Computed values

Mg<sub>2</sub>Ge<sub>3</sub>O<sub>8</sub> [P6<sub>3</sub>mc]
functional: HSE06
computed widest gap near the Fermi level: 4.841 eV
computed gap between filled and empty levels: 4.841 eV

GaAl<sub>2</sub>N<sub>3</sub> [I-4m2]
functional: HSE06
computed widest gap near the Fermi level: 4.457 eV
computed gap between filled and empty levels: 4.457 eV
experiment: GaAl2N3 (alloy, P63mc): band gap 4.87 eV (film, optical transmittance and reflectance)

Ba<sub>6</sub>Mn<sub>6</sub>Zn<sub>6</sub>Se<sub>17</sub>S [Cm]
functional: HSE06
remark: not the ground state
computed widest gap near the Fermi level: 2.109 eV
computed gap between filled and empty levels: 2.109 eV
largest spin moment on one atom: 4.671 μB

monoclinic InTaO<sub>4</sub>
functional: GW (G₀W₀@r²SCAN)
computed widest gap near the Fermi level: 5.484 eV
computed gap between filled and empty levels: 5.484 eV

MgZn3Se4 [P-43m]
functional: HSE06
computed widest gap near the Fermi level: 2.649 eV
computed gap between filled and empty levels: 2.649 eV

Sn2Pt2S7Te [Cm], neutral S vacancy (site 3 of 5), 24-atom cell
functional: HSE06
computed widest gap near the Fermi level: 0.313 eV
computed gap between filled and empty levels: 0.157 eV

Pb4Se3Te [I4/mmm], neutral Se-on-Te antisite, 32-atom cell
functional: HSE06
computed widest gap near the Fermi level: 0.707 eV
computed gap between filled and empty levels: 0.707 eV

ordered InAs<sub>0.875</sub>Sb<sub>0.125</sub> [P-4m2], neutral antisite As on the In sublattice (next to 3 As and 1 Sb), 32 atoms per supercell
functional: HSE06
computed widest gap near the Fermi level: 0.475 eV
computed gap between filled and empty levels: 0.475 eV

Sr<sub>2</sub>AlGeAs [P-1], Sn-for-Ge substitution, 1 out of 6
functional: r²SCAN+SOC
computed widest gap near the Fermi level: 0.341 eV
computed gap between filled and empty levels: 0.341 eV

KNaMg<sub>2</sub>P<sub>2</sub> [P4mm], neutral Mg interstitial, 24 atoms per supercell
functional: r2SCAN
computed widest gap near the Fermi level: 0.958 eV
computed gap between filled and empty levels: 0.000 eV

Mg<sub>3</sub>ZnSn<sub>2</sub>O<sub>8</sub> [Imm2], neutral Sn interstitial, 28 atoms per supercell
functional: CAM-B3LYP
computed widest gap near the Fermi level: 4.787 eV
computed gap between filled and empty levels: 4.787 eV

GaAl3P3As [Amm2]
functional: HSE06
computed widest gap near the Fermi level: 1.955 eV
computed gap between filled and empty levels: 1.955 eV

BaAl<sub>4</sub>O<sub>7</sub> [C2/c]
functional: PBE0-1/3
computed widest gap near the Fermi level: 6.975 eV
computed gap between filled and empty levels: 6.975 eV

InGa7P6Sb2 [Pm], neutral P-on-Sb antisite (next to 4 Ga), 32-atom cell
functional: mBEEF
computed widest gap near the Fermi level: 0.875 eV
computed gap between filled and empty levels: 0.875 eV

Bi<sub>3</sub>TeS<sub>2</sub> [P-3m1], neutral S vacancy (6-fold site), 48 atoms per supercell
functional: HISS
computed widest gap near the Fermi level: 0.295 eV
computed gap between filled and empty levels: 0.295 eV

ordered WS<sub>0.25</sub>Te<sub>1.75</sub> [Pm]
functional: HSE06
computed widest gap near the Fermi level: 1.022 eV
computed gap between filled and empty levels: 1.022 eV